{"compound": "MgPbSnTe3", "space_group": "C2/c, no. 15", "system": "C2 order with 71% unlike pairs", "method": "r2SCAN", "remark": "doubtful: a label or description may not fit the structure that was computed", "E_f [eV per atom]": -0.56}
{"compound": "N3Ti4", "space_group": "I4/mmm, no. 139", "method": "RPA@r²SCAN", "E_f [eV per atom]": -1.56}
{"compound": "Ba2LuO6W", "space_group": "Fm-3m, no. 225", "method": "r2SCAN", "E_f [eV per atom]": -3.16}
{"compound": "Pd3Ta", "space_group": "Pmmn, no. 59", "method": "PBEsol", "E_f [eV per atom]": -0.51, "measured": "Pd3Ta (I4/mmm): formation enthalpy = -144.4 kJ/mol (direct synthesis calorimetry at 1473 K)"}
{"compound": "GeSnC", "space_group": "P-3m1", "method": "r²SCAN+rVV10", "E_f [eV per atom]": 0.57}
{"compound": "CdFr4P2", "space_group": "R-3m, no. 166", "method": "r2SCAN", "E_f [eV per atom]": -0.40}
{"compound": "Pb3STe3Zn", "space_group": "R3m, no. 160", "method": "HSE06", "E_f [eV per atom]": -0.37}
{"compound": "La2BiAlO6", "space_group": "I4/m", "method": "r2SCAN", "E_f [eV per atom]": -2.90}
{"compound": "AgAlHfSe4", "space_group": "I-4, no. 82", "method": "PBEsol", "E_f [eV per atom]": -0.72}
{"compound": "In2MgSe4", "space_group": "I-4, no. 82", "method": "mBEEF", "remark": "doubtful: it includes the strain energy of another functional's geometry", "E_f [eV per atom]": -0.83}
{"compound": "AgAlGe2La", "space_group": "I-4m2, no. 119", "method": "PBEsol", "E_f [eV per atom]": -0.50}
{"compound": "Mo3PtS4Te4", "space_group": "P2/m, no. 10", "method": "HSE06", "remark": "doubtful: it includes the strain energy of another functional's geometry", "E_f [eV per atom]": -0.33}
{"compound": "Ge2MgO5Sn2", "space_group": "Cm, no. 8", "method": "PBEsol", "remark": "doubtful: the cell's symmetry or starting geometry may have kept it from a lower structure", "E_f [eV per atom]": -1.48}
{"compound": "F2I2Ru", "space_group": "Cmmm, no. 65", "method": "r²SCAN+rVV10", "remark": "not the ground state; doubtful: it relaxed to a cell whose proportions differ from the given one's by over 8%", "E_f [eV per atom]": -1.22}
{"compound": "CaIn5O8", "space_group": "F-43m, no. 216", "method": "r2SCAN", "E_f [eV per atom]": -1.98}
{"compound": "Mn7Ru", "space_group": "Im-3m, no. 229", "method": "r2SCAN", "remark": "doubtful", "E_f [eV per atom]": 0.17}